How well do first-principles methods describe Ba3Tm4O9 (R3)?

Volume
- calculated, HSE06: 16.24 Å³/atom
- calculated, r2SCAN: 16.28 Å³/atom
- calculated, PBEsol: 15.98 Å³/atom
- lab: 16.51 Å³/atom (diffraction)